| compound | space group | system | functional | remark | result | lab value |
|---|---|---|---|---|---|---|
| tetragonal In2Sc9Zr | P4/mmm, #123 | - | mBEEF | - | DOS within ~0.4 eV of EF 1.269 states/eV per atom | - |
| tetragonal Al2CoFeMn2 | P4mm, #99 | - | PBEsol+DMFT | - | largest long-lived d-shell local moment in the paramagnetic state 1.559 μB; largest instantaneous d-shell magnetic moment 2.174 μB | - |
| Zr4WGe3 | I4/mcm | - | HSE | - | formation energy from the elements -0.75 eV atom⁻¹ | - |
| monoclinic FeNbScSi2 | C2/m, #12 | - | HSE | doubtful: it includes the strain energy of another functional's geometry | formation energy from the elements -0.45 eV atom⁻¹ | - |
| (110) orthorhombic Ag3Cu7 surface | Pmmm, #47 | 6.1 Å thin film | PET-OMAD-S (machine-learned potential) | doubtful: the cells may differ in a second way, such as a distortion that only some of them made, so their differences needn't come from the stated change | specific surface energy 1.51 J/m^2 | - |
| trigonal In3Pt2 | P-3m1, #164 | Mn_Pt defect, on 1 of 12 sublattice sites | GGA-PBEsol | - | ΔE_sub 1.94 eV | - |
| (100) tetragonal CaGaInPd2 surface | P4/nmm, #129 | 6.5 Å thin film | HSEsol | - | theoretical band-gap energy 0.00 eV | - |
| (010) orthorhombic Li2O3Zr surface | Cmmm, #65 | 14.2 Å thin film | vdW-DF-cx | - | theoretical band-gap energy 3.54 eV | bulk Li2O3Zr (C2/c): smallest direct gap = 5.5 eV (powder, UV-vis diffuse reflectance) |
| orthorhombic Al4CO4 | Cmc2_1, #36 | Nb_Al defect (site 3 of 3), 4.17% Nb substitution | HSE | - | theoretical widest band gap in the vicinity of the Fermi level 2.279 eV; theoretical HOMO-LUMO energy gap ΔEHL 1.989 eV; M_tot per cell 2 μB | - |
| Ti3TaRu2 | P4/mmm | (110) surface, 6.5 Å film | SOGGA | - | theoretical band-gap energy 0.00 eV | - |
| ScCoPt2 | P4/mmm | - | HISS | - | total magnetic moment per atom 0.53 μB/atom | - |
| tetragonal Br4CsH2Rb | I422, #97 | - | HSE | - | density ρ 3.284 g/cc; ⟨dNN⟩ 2.201 Å; a 7.715 Å; unit-cell parameter c 9.174 Å; average distance from Br to the nearest atom 1.699 Å | - |
| tetragonal AgMg4Sc3 | P4/mmm, #123 | Ti_Sc defect (14-fold site), on 1 of 12 sublattice sites | HISS | doubtful: the cells may be in different spin or electronic states, so their differences needn't come from the stated change | DOS within ~0.4 eV of EF 0.461 states/eV per atom | - |
| (100) tetragonal CuRhScSi2 surface | I-4m2, #119 | 5.7 Å thin film | AM05 | - | work function φ 4.08 eV | - |
| HfTaV2S8 | P2/m | sheet, 2 layers | LDA | - | DOS within ~0.2 eV of EF 0.586 states/eV per atom; spin polarisation of the electronic states near the Fermi level 51.35 %; largest local spin magnetic moment μ_spin 1.052 μB | - |
| triclinic Ag11CaZn | P-1, #2 | - | HSE | - | DOS within ~0.4 eV of EF 0.269 states/eV per atom | - |
| hexagonal PtTiY | P-62m, #189 | - | PBEsol+DMFT | - | largest long-lived d-shell local moment in the paramagnetic state 0.315 μB; largest instantaneous d-shell magnetic moment 1.668 μB; effective mass enhancement 1.227 | - |
| A15 AuTa3 | - | Sc_Ta defect, 16.7% Sc substitution | LDA | - | DOS within ~0.4 eV of EF 0.834 states/eV per atom | - |
| trigonal Pd2Se3Tl | P-3m1, #164 | Cu_Pd defect (6-fold site), on 1 of 12 sublattice sites | N12 | - | ΔE_sub 1.18 eV | - |
| rhombohedral PSe3Te4Y8 | R-3m, #166 | - | HSE | - | DOS within ~0.4 eV of EF 0.319 states/eV per atom | - |
| ZrTaN3 | Pnma | (100) surface, 8.6 Å film | PET-MAD-S 1.6 (machine-learned potential) | - | specific surface energy 1.24 J/m^2 | - |
| tetragonal PbSSn4Te4 | I4/mmm, #139 | - | GGA-PBEsol | - | theoretical HOMO-LUMO energy gap ΔEHL 0.000 eV | - |
| (010) orthorhombic Br5Fr4Rb surface | Immm, #71 | 14.5 Å thin film | r²SCAN | - | valence band maximum below the vacuum level 5.84 eV | - |
| In3GaAl2P6 | Pm | - | HSEsol | - | theoretical widest band gap in the vicinity of the Fermi level 2.090 eV; theoretical HOMO-LUMO energy gap ΔEHL 2.090 eV | - |